PET-MAD-S 1.6 (machine-learned potential) run on Sc6AsN5 (space group P31m), +1% isotropic strain within the (0001) plane finished: volume = 15.8 Å³ per atom
PET-OMat-S (machine-learned potential) run on ScVNO (space group P4/mmm) finished: volume = 11.1 Å³ per atom
PBEsol run on Ti4Mn3Ru (space group Pmmm) finished: volume = 13.1 Å³ per atom
PBEsol run on ScZr2Rh4Zn (space group R-3m), -1.5% biaxial strain in the (11-20) plane finished: volume = 15.8 Å³ per atom
PET-MAD-S 1.6 (machine-learned potential) run on Hf2Ti2MoIr3 (space group I-4m2) finished: volume = 16.3 Å³ per atom
PBEsol run on Ta5W3 (space group R32), uniaxial [0001] strain of -1% finished: volume = 17.2 Å³ per atom
r2SCAN run on FeCoPd6 (space group P4/mmm), -0.75% biaxial strain in the (001) plane finished: volume = 14.3 Å³ per atom
rVV10 run on C4H5BrClN3 (space group P-1), +4.5% isotropic strain within the (001) plane finished: volume = 12.3 Å³ per atom [observed: unstrained C4H5BrClN3 (P-1): volume = 11.97 Å³/atom (158 K, diffraction)]
CHGNet 0.3.0 (machine-learned potential) run on Ba3SrRh2O9 (space group P-3m1), at 1.5 GPa finished: volume = 16.1 Å³ per atom
PET-MAD-S 1.6 (machine-learned potential) run on LaPdAuSn2 (space group P4/nmm), +1.5% uniaxial strain along [110] finished: volume = 23.4 Å³ per atom
SevenNet-0 (machine-learned potential) run on Zr3Pd2NiAl3 (space group P-62m), uniaxial [11-20] strain of -1% finished: volume = 17.4 Å³ per atom
SCAN+rVV10 run on CsNbO3 (space group P4mm) finished: volume = 17.7 Å³ per atom [observed: CsNbO3 (P21/c): volume = 18.67 Å³/atom (diffraction)]